First-principles data

Compound, Symmetry, System, Method, Result, measured
NdIr2, Fd-3m, -, DFT-PBE, E_f -0.68 eV per atom, "formation enthalpy = -203 kJ/mol (give or take 0.016, by direct synthesis calorimetry)"
Cu(IO3)2, P21/m, -, r²SCAN+rVV10, E_f -0.46 eV per atom, Cu(IO3)2 (phase not stated): formation enthalpy = -388 kJ/mol (298.15 K)
K2AgAuF8, Fmmm, -, DFT (r2SCAN), crystal density 4.42 g/cm3; decomposition energy (negative if stable) 1 meV per atom; cohesive energy E_c 3.20 eV per atom, -
Ba2ScUO6, Fm-3m, -, DFT (r2SCAN), atomic volume 15.4 Å³/atom, -
lead(II) metasilicate, P21/c, -, DFT (r2SCAN), E_f -2.34 eV per atom, "PbSiO3 (alamosite, P2/c): formation enthalpy = -273.83 kcal/mol, or -2.3749 eV/atom"
Mn5FeOsIr3, I41md, -, DFT (r2SCAN), net spin moment 0.00 μ_B/atom, -
CaNi3CoO8, C2/m, -, r²SCAN+U, crystal density 4.49 g/cm3, -
L12 TiZn3, Pm-3m, no spin, DFT (r2SCAN), E_f -0.22 eV per atom, -
Li3Ni4F18, R3, -, r²SCAN+U, E_f -1.99 eV per atom, -
monoclinic sodium metathioantimonite, -, -, DD-RSH-CAM with spin-orbit coupling, offset of the lowest direct gap above the band gap calculated with DD-RSH-CAM 0.00 eV, -
MnPd2F6, P42/mnm, -, r²SCAN+U, maximal altermagnetic spin-splitting energy 0.28 eV; avg. altermagnetic splitting ΔE_avg 0.038 eV; E(lowest non-altermagnetic order) − E(lowest altermagnetic order) 6.8 meV per magnetic atom, -
CrTiO3, R3c, -, r²SCAN+rVV10, net spin moment 0.80 μ_B/atom, -
Mg3Ni2Al2O8, C2/m, -, r²SCAN+U, atomic volume 9.3 Å³/atom, -
MnTc2O8, C2/c, -, hybrid DFT (HSE06), calculated minimum direct band gap 2.72 eV, -
BaZn2P2, I4/mmm, -, HSEsol, net spin moment 0.00 μ_B/atom, -
Tm3AlS6, R3, -, DFT (r2SCAN), atomic volume 23.4 Å³/atom, -
LiMnFe2S4, I-42m, -, DFT (r2SCAN), crystal density 3.16 g/cm3; cohesive energy E_c 4.12 eV per atom, -
Li2CdF4, P21/c, -, DFT (r2SCAN), E_f -2.81 eV per atom, -
Si4P3H7, R3, -, DFT (r2SCAN), atomic volume 16.6 Å³/atom, -
CaSnGeO5, C2/c, -, G0W0@r²SCAN, "calculated minimum direct gap minus fundamental gap from G0W0, excluding exciton binding 0.00 eV", -
alpha-diiron trioxide, R-3c, -, PBE0, calculated energy band gap 4.18 eV, band gap = 2.1 eV (300 K)
BaCu6Si2, P4/mmm, -, r²SCAN+rVV10, crystal density 6.50 g/cm3; decomposition energy (negative if stable) 84 meV per atom; cohesive energy E_c 4.20 eV per atom; N(E_F) 0.40 per eV per atom, -
Na2Ti2Bi2O, I4/mmm, -, PBEsol+DMFT at 600 K with a fixed double counting, "magnetic-ion character at the poorer band edge in DMFT, set to 0 if gapless or if a wide band determines the gap 0.0 %", -
U3P3S, R3c, -, DFT (r2SCAN), E_f -1.39 eV per atom, -